Calculated properties

We ran the RPA on formation and cohesion (on r2SCAN's orbitals) on rhombohedral intermetallic Mg₂Cu₃Zn [R3̄m] and found that its energy of formation from the elements within the RPA is -0.16 eV/atom and its cohesive energy in the random-phase approximation is 2.43 eV/atom.
When monoclinic intermetallic Ba₂AuIn₃ [Cm] is calculated with the RPA on formation and cohesion (on r2SCAN's orbitals) (remark: from fcc In), the energy of formation from the elements within the RPA is -0.565 eV/atom.
We ran the RPA on formation and cohesion (on r2SCAN's orbitals) on hexagonal lanthanum iron hydride LaFe₂H₆ [P6/mmm] and found that its energy of formation from the elements within the RPA is -0.25 eV/atom.
We ran the RPA on formation and cohesion (on r2SCAN's orbitals) on Ti2AlB6 [P6/mmm] (remark: from hcp Ti) and found that its energy of formation from the elements within the RPA is -0.685 eV/atom.
When β-Zn2V2O7 [C2/m] is calculated with the RPA on formation and cohesion (on r2SCAN's orbitals), the energy of formation from the elements within the RPA is -2.09 eV/atom.
We ran the RPA on formation and cohesion (on r2SCAN's orbitals) on trigonal titanium sulfide TiS₂ [P3̄m1] (remark: from hcp Ti) and found that its energy of formation from the elements within the RPA is -1.40 eV/atom. In the lab, it shows a formation enthalpy of -407 kJ/mol (powder, thermochemical tables of Kubaschewski et al.).
When trigonal intermetallic Mg₂Au₃Ga [P3̄m1] is calculated with the RPA on formation and cohesion (on r2SCAN's orbitals), the energy of formation from the elements within the RPA is -0.43 eV/atom and the cohesive energy in the random-phase approximation is 2.99 eV/atom.
We ran the RPA on formation and cohesion (on r2SCAN's orbitals) on monoclinic intermetallic Ca₂CuIn₃ [Cm] (remark: from fcc In) and found that its energy of formation from the elements within the RPA is -0.36 eV/atom.